Calculated properties

According to r2SCAN+rVV10, a two-dimensional structure of tungsten disulfide has a calculated band gap of 2.06 eV.

According to HSE06, a two-dimensional structure of ordered In₀.₅Ga₀.₅S (two layers, parallel, S over Ga) has a calculated band gap of 2.38 eV.

According to HSEsol, a two-dimensional structure of ordered In₀.₅Ga₀.₅Se (two layers, parallel, Se over Se) (remark: doubtful) has an ionization energy of 6.35 eV.

At the r2SCAN level, Cu₂In₅Sn (space group P4mm, #99) shows a cell parameter a of 3.156 Å, a unit-cell parameter c of 17.66 Å, a density of 7.739 g cm⁻³, a mean nearest-neighbour (NN) spacing of 2.908 Å and a mean interatomic distance between copper and its 12 nearest neighbouring atoms of 2.936 Å.

At the revPBE level, a two-dimensional structure of indium monosulfide (two layers, parallel, S over S) shows a calculated minimum vertical band gap of 1.640 eV.

Measurements on Ag2F (P-3m1) find a formation enthalpy of -210.7 kJ/mol (anti-CdI2 type, 298 K). According to PBEsol, silver subfluoride (Ag₂F) has a formation enthalpy of -0.68 eV/atom.

At the optB88-vdW level, a two-dimensional structure of lead bromide (two layers, parallel, Br over Pb) shows a calculated band gap of 2.73 eV.

According to revPBE+D3(BJ), a two-dimensional structure of antimony selenide (two layers, turned 180°, Se over a deeper Se) has an E_vac − E_CBM of 4.69 eV.

At the PBEsol level, Ta₄CN₂ (space group I4̄m2, #119) shows a density of 15.34 g cm⁻³, a mean nearest-neighbour (NN) spacing of 2.167 Å, a cell parameter a of 4.376 Å, a unit-cell parameter c of 8.637 Å and a mean interatomic distance between tantalum and its 4 nearest neighbouring atoms of 2.181 Å.

At the PBE level, a two-dimensional structure of HfSeTe (two layers, turned 180°, Te over Te) shows a calculated band gap of 0.00 eV.

According to rev-vdW-DF2, TiMoSSe₂Te (space group Pm, #6) (2 + 2 superlattice) has a D(E) averaged from about 0.4 eV below to about 0.4 eV above EF of 0.399 states/eV per atom.

At the PET-MAD-S 1.6+D3(BJ) (machine-learned potential) level, a two-dimensional structure of AsSbSe₂Te (two layers, turned 180°, Se over As) shows an interlayer binding energy Eb of the two sheets of 0.357 J/m^2.

Measurements on Y2O3 (Ia-3) find a volume of 15.07 Å³/atom (298 K, diffraction). At the MACE-MPA-0 (machine-learned potential) level, A-type yttrium oxide shows a mean atomic volume of 13.9 Å^3/atom.

According to PBE, ordered Cs₀.₂₅K₀.₂₅Na₀.₅Au (space group Pmmm, #47) (1 + 1 superlattice) has an incompressibility of 18 GPa.

According to PBEsol, ordered K₀.₅Li₀.₅TaO₃ (space group R3, #146) has a formation enthalpy of -2.70 eV/atom.

At the PET-MAD-S 1.6 (machine-learned potential) level, ordered CdS₀.₅Te₀.₂₅Se₀.₂₅ (space group P4̄m2, #115) (1 + 1 superlattice) shows an elastic stiffness c44 of 22.85 GPa.

At the PBE+D3(BJ) level, a two-dimensional structure of Ta₂SiS₂ shows a D(E) averaged from about 0.2 eV below to about 0.2 eV above EF of 0.343 states/eV per atom.

At the SevenNet-l3i5 (machine-learned potential) level, FeRuSiP (space group Pm, #6) (1 + 1 superlattice) shows a mean atomic volume of 12.5 Å^3/atom.

At the HSE06 level, a two-dimensional structure of Bi₂SeTe₂ (two layers, turned 180°, Te over Te) shows an ionization energy of 5.50 eV.

At the r2SCAN+rVV10 level, a two-dimensional structure of tungsten diselenide (two layers, parallel, Se over Se) shows an E_vac − E_CBM of 3.72 eV.

According to GFN1-xTB (tight binding), InGa3P4 (space group Pmm2) has a mean atomic volume of 23.1 Å^3/atom.

At the PBEsol level, ordered Sc₀.₅Al₀.₂₅Ga₀.₂₅N (space group Cm, #8) (1 + 1 superlattice) shows a density of 4.975 g cm⁻³, a mean nearest-neighbour (NN) spacing of 2.106 Å, a cell parameter a of 10.13 Å, a b of 3.056 Å, a unit-cell parameter c of 5.302 Å and a β (conventional cell) of 99.18 °.

According to HSE06@PBE, Pb2HfZrO6 (space group P4mm) (2 + 2 superlattice) has a calculated band gap of 3.37 eV.

According to MACE-MPA-0 (machine-learned potential), ordered Hg₀.₅Zn₀.₅Se₀.₅S₀.₅ (space group R3m, #160) (1 + 1 superlattice) has a formation enthalpy of -0.41 eV/atom.